Computed values

Q: What does HISS give for FeSi-type RhSn?
A: The mean atomic volume is 17 Å³ per atom.
Experimentally, RhSn (P213) has a volume of 16.92 Å³/atom (diffraction).